Calculated properties

Be2F5Rb (C2, monoclinic) | r2SCAN | atomic volume 15.0 Å³/atom; vs experimental value: Be2F5Rb (P1): volume 14.31 Å³/atom (diffraction)
hexagonal GaTe | HSE06+D3 | atomic volume 28.8 Å³/atom; vs experimental value: GaTe (C2/m): volume 29.94 Å³/atom (diffraction)
AgBiO3 (R-3c, rhombohedral) | r2SCAN | atomic volume 13.6 Å³/atom; vs experimental value: AgBiO3 (R-3): volume 14.81 Å³/atom (diffraction)
H2Rh (Fm-3m, cubic) | PBEsol | atomic volume 6.7 Å³/atom
H2Pd2Pt (Cc, monoclinic) | r2SCAN | atomic volume 10.5 Å³/atom
B2STi2 (P63/mmc, hexagonal) | r2SCAN+rVV10 | atomic volume 10.8 Å³/atom
Cu2ZnSnSe4 (Pmm2) | r2SCAN+rVV10 | atomic volume 22.8 Å³/atom; vs experimental value: Cu2ZnSnSe4 (I-42m): volume 22.93 Å³/atom (diffraction)
GeK2Se4Ti (I-42m, tetragonal) | r2SCAN+rVV10 | atomic volume 27.6 Å³/atom
ScRh3B2 (P-62m), no spin | r2SCAN | atomic volume 12.5 Å³/atom
Hg2Pt3Zn (P4/mmm, tetragonal) | r2SCAN | atomic volume 16.4 Å³/atom
CdHfO3 (Cmcm) | PBE | atomic volume 12.7 Å³/atom
CHfNNb (P4/mmm, tetragonal) | r2SCAN | atomic volume 11.5 Å³/atom
Be4O5Pd (P42/mmc, tetragonal) | r2SCAN | atomic volume 7.9 Å³/atom
H4NiTi2 (I4/mmm, tetragonal) | PBE | atomic volume 7.5 Å³/atom
N2SeZr2 (P-3m1, trigonal) | HSE06+D3 | atomic volume 14.7 Å³/atom
GaHfMo8 (P4/m, tetragonal), no spin | r2SCAN | atomic volume 16.0 Å³/atom